DFT results

Formula, Symmetry, Case, observed, Method, Remark, Result
InGaN2, P-4m2, (001) in-plane biaxial strain of +1%, -, r2SCAN+D4, -, atomic volume 13.3 Å³ per atom
Cd3Hg3S4Se2, Cm, uniaxial strain ε = -1.6% along [100], -, GGA-PBEsol, -, elastic strain energy 0.944 meV atom⁻¹; uniaxial stress (tension positive) -0.704 GPa
L12 MnNi3, Pm-3m, (111) in-plane biaxial strain of +1%, "unstrained MnNi3 (Pm-3m): ordered moment 3.5 μB (for Mn, neutron diffraction)", GGA-PBE, -, Fermi-level density of states 0.912 states/eV per atom; Fermi velocity averaged over the Fermi surface 2.620 10⁵ m/s; spin polarization near the Fermi level 2.98 %; maximum local spin moment 3.055 μ_B
AuAg2CuIn12, Pmm2, (100) in-plane biaxial strain of +0.8%, -, r²SCAN, -, longest Au–neighbour distance in the first coordination sphere 2.993 Å; strain along the (100) plane normal -0.755 %
cubic RbBiO3, -, in the unit cell of CsBiO3, -, GGA-PBEsol, without LO-TO splitting, top zone-centre optical mode 419 cm⁻¹
Sn2SSe, -, "atomically thin sheet, in the unit cell of Pb2SSe", -, HSE03, "doubtful: the k-points may have missed a band edge, or a crossing of bands", EA 3.31 eV
CdGeNAs, P3m1, -, -, GGA-PBE, -, atomic volume 20.1 Å³ per atom
Pb2CdSeTe2, P-3m1, -, -, HSEsol, -, calculated E_g^dir 1.093 eV
NaCl-type LiBr, -, under +5.4% shear between [001] and [110], "LiBr (Fm-3m): highest zone-centre phonon 171 cm⁻¹ (film, 295 K, far-infrared transmission minimum)", GGA-PBE, without LO-TO splitting, top zone-centre optical mode 143 cm⁻¹
CdHgTe2, P-4m2, -, -, PET-OMat-S (machine-learned potential), -, Voigt–Reuss–Hill shear modulus 13.56 GPa; VRH-averaged elastic modulus E 35.78 GPa; second-order elastic constant C11 55.28 GPa; second-order elastic constant C12 16.21 GPa; second-order elastic constant C13 27.76 GPa; second-order elastic constant C33 43.43 GPa
ReNbS2Te2, -, "atomically thin sheet, both in-plane lattice constants changed by +2.4%", -, r²SCAN, doubtful, EA 3.87 eV
Na2HCl, P4/mbm, -, -, PET-OMAD-S (machine-learned potential), -, atomic volume 18.1 Å³ per atom
Zr2N2O, C2/m, -, -, HSE06@PBE, -, calculated E_g^dir 3.347 eV
AlB2-type HfB2, P6/mmm, "[0001] axis strained by +1.6%, remaining dimensions unchanged", -, r²SCAN, -, avg. NN distance r_NN 2.049 Å; shortest Hf–neighbor distance in the first coordination shell 2.529 Å; longest Hf–neighbour distance in the first coordination sphere 2.529 Å
NbZr3O8, I4/mmm, -, -, GGA-PBE, -, second-order elastic constant C44 62.96 GPa; Poisson's ratio from the Hill-averaged bulk and shear moduli 0.319; v_L (polycrystal) 7.749 km s⁻¹; polycrystalline transverse sound velocity 3.993 km s⁻¹; elastic Debye temperature θ_D 598.8 K
Hf2PtNiSi2, P21/m, -, -, MACE-MPA-0 (machine-learned potential), -, Voigt–Reuss–Hill shear modulus 91.92 GPa; VRH-averaged elastic modulus E 236.9 GPa
HfTaZr2Si4, Pmmm, in the unit cell of HfTaV2Si4, -, GGA-PBE, -, density of states within about 0.2 eV of the Fermi energy 0.495 states/eV per atom
Au2B3, P63/mmc, -, -, DFT-LDA, doubtful, density of states within about 0.2 eV of the Fermi energy 0.303 states/eV per atom
Al3P2As, P3m1, -, -, revPBE+D3(BJ), -, electron effective mass m* 0.32 m0
AlCl3, -, "sheet, +1% biaxial strain in its plane", -, PBE0@PBE, -, VBM depth below vacuum 9.36 eV
CdCuZnTe3, Imm2, uniaxial strain ε = -0.5% along [010], -, GGA-PBE, -, density of states within about 0.2 eV of the Fermi energy 0.492 states/eV per atom
Ra2SrP2O8, R-3m, -, -, HSE, -, calculated E_g^dir 7.330 eV
PbSnBr4, P4/nmm, -, -, DFT-LDA, -, calculated bandgap 1.02 eV
MgZn4S4Se, R3m, -, -, GGA-PBEsol, -, hole effective mass (harmonic mean over directions) 0.418 m0
Sc2O2Se, I4/mmm, at 10 gigapascals, -, rev-vdW-DF2, -, hole effective mass (harmonic mean over directions) 0.465 m0
InGaSSe, -, "atomically thin sheet, uniaxially strained by +1% along a shortest lattice vector", -, GGA-PBE, -, calculated bandgap 1.30 eV
PbZnSeTe, R3m, -, -, GGA-PBE, -, crystal density 6.713 g/cm^3; avg. NN distance r_NN 2.781 Å; cell length a 4.290 Å; lattice parameter c 22.30 Å; Zn-site bond length averaged over the 6 nearest neighbours 3.000 Å
Mn4SiO7, P63, -, -, PBE+U, -, total magnetic moment per atom 0.00 μB per atom
Mo2Se3Te, P3m1, (0001) in-plane biaxial strain of +1%, -, PBE+D3(BJ), -, strain along the (0001) plane normal -0.422 %
AlGaHfMoO8, Cm, (010) in-plane biaxial strain of -2.4%, -, r²SCAN, -, atomic volume 11.8 Å³ per atom
GeSe, -, sheet, -, GGA-PBEsol, -, VBM depth below vacuum 4.27 eV
ZrSiGe2, P3m1, -, -, GGA-PBE, -, softest optical mode frequency at q = 0 (negative if unstable) 34.66 cm⁻¹